Within GGA-PBEsol, BaRh2B2 [I4/mmm] is found to have a volume of 17.0 Å3/atom. As measured, BaRh2B2 (I4/mmm) has a volume of 17.24 Å³/atom (diffraction).